DFT results

We ran MEAM (force field) on 2H-aluminum nitride ([0001] axis strained by +1.6%, remaining dimensions unchanged) and found that its strain energy is 2.937 meV/atom and its axial stress under uniaxial loading (tensile positive) is 5.606 GPa. We ran PBE on Tl3ClBr2 (No. 187) and found that its average electron effective mass is 0.25 m_0. We ran LDA on HfTa2NbC4 (No. 160) and found that its cell volume per atom is 11.0 A^3/atom. When AgBS2 (No. 122) is calculated with rSCAN, the average electron effective mass is 0.38 m_0. When ScBPAs (No. 160) is calculated with MACE-MPA-0 (machine-learned potential), the lowest Γ-point phonon frequency excluding acoustic modes (imaginary reported as negative) is 71.38 cm-1. When Co (cobalt) (No. 139) is calculated with r2SCAN (remark: doubtful: it relaxed to a cell whose proportions differ from the given one's by over 8%), the density of states within about 0.2 eV of the Fermi energy is 0.936 states/eV per atom, the mean Fermi velocity ⟨v_F⟩ is 5.002 10⁵ m/s, the degree of spin polarisation around E_F is -71.74 % and the highest spin moment of any atom is 2.069 Bohr magnetons. Measurements on Co (P63/mmc) find an ordered moment of 1.71 μB (powder, for Co). When a freestanding sheet of GaTe (gallium telluride) is calculated with HSE06@PBE, the EA is 3.47 eV. When YGa3Al2N6 (No. 156) is calculated with PBE, the average electron effective mass is 0.21 m_0. We ran PBE on orthorhombic potassium niobate (initial space group Amm2) and found that its cell volume per atom is 13.4 A^3/atom. Measurements on it find a volume of 12.94 Å³/atom (diffraction). When LiNbS3 (No. 161) is calculated with PBEsol, the calculated energy gap is 0.79 eV. When SnSiGe2O8 (No. 12) (C2/m ordered phase, 33% dissimilar pairs) is calculated with MS2 (remark: doubtful: it includes the strain energy of another functional's geometry), the heat of formation is -1.88 eV/atom. When NaLaSn2O6 (No. 225) is calculated with MACE-MPA-0+D3(BJ) (machine-learned potential), the cell volume per atom is 13.2 A^3/atom. We ran r2SCAN on SiGe5P8 (No. 6) (pressure: 2 GPa) and found that its longest center-to-vertex distance in the Si coordination polyhedron is 2.276 Å and its volumetric change is -3.040 %. We ran PBE on LaRu3Sn2 (P6/mmm) and found that its magnetic moment is 0.16 μB per atom. We ran PET-OMat-S+D3(BJ) (machine-learned potential) on Ga3P2As (No. 44) and found that its isotropic shear modulus μ (Hill approximation) is 46.37 GPa, its VRH-averaged elastic modulus E is 115.5 GPa, its Poisson's ratio (Voigt–Reuss–Hill average) is 0.246, its Vickers hardness (empirical model) is 7.002 GPa, its longitudinal wave velocity of the polycrystalline aggregate is 5.499 km s⁻¹ and its transverse acoustic velocity v_T in polycrystalline form is 3.192 km s⁻¹. When In4GaPAs4 (No. 119) is calculated with HSE03, the calculated lowest direct bandgap is 0.563 eV. When Ba2TiNbO6 (No. 123) is calculated with LAK (remark: doubtful: it includes the strain energy of another functional's geometry), the heat of formation is -3.30 eV/atom. When CaZn2P2 (No. 164) ((0001) in-plane biaxial strain of -2%) is calculated with PBEsol, the lowest Γ-point phonon frequency excluding acoustic modes (imaginary reported as negative) is 90.40 cm-1, the average high-frequency dielectric constant is 11.35 and the static refractive index n(0) averaged over directions is 3.369. When a freestanding sheet of MoS2 (molybdenum disulfide) (-1.2% equibiaxial in-plane strain) is calculated with LDA, the hole effective mass (harmonic mean over directions) is 0.587 m_0. We ran r2SCAN on Ge7Sn (No. 8) and found that its cell volume per atom is 24.3 A^3/atom. We ran PBE on L11 PtCu and found that its lattice parameter a is 2.736 Å, its unit-cell edge length c is 13.00 Å, its volumetric mass density is 15.29 g cm⁻³, its average nearest-neighbor distance is 2.681 Å, its shortest Cu–neighbor distance in the first coordination shell is 2.681 Å and its longest center-to-vertex distance in the Cu coordination polyhedron is 2.736 Å. When it is measured, a = 2.7, c = 12.9 Å (L1_1 (rhombohedral, ordered)). When PtCu (rhombohedral mineral, R-3m) is measured, the density is 15.63 g/cm³ (calculated from X-ray cell). When LuS (lutetium monosulfide) (No. 216) is calculated with PBE+D3, the calculated energy gap is 0.00 eV. We ran PBEsol on LaY2LuO6 (P3m1) (remark: doubtful) and found that its unit-cell edge length c is 11.61 Å and its mean bond length between the Lu site and its 4 nearest neighbours is 2.196 Å. We ran PW91 on a freestanding sheet of Bi3SbS6 (remark: doubtful) and found that its VBM depth below vacuum is 6.03 eV.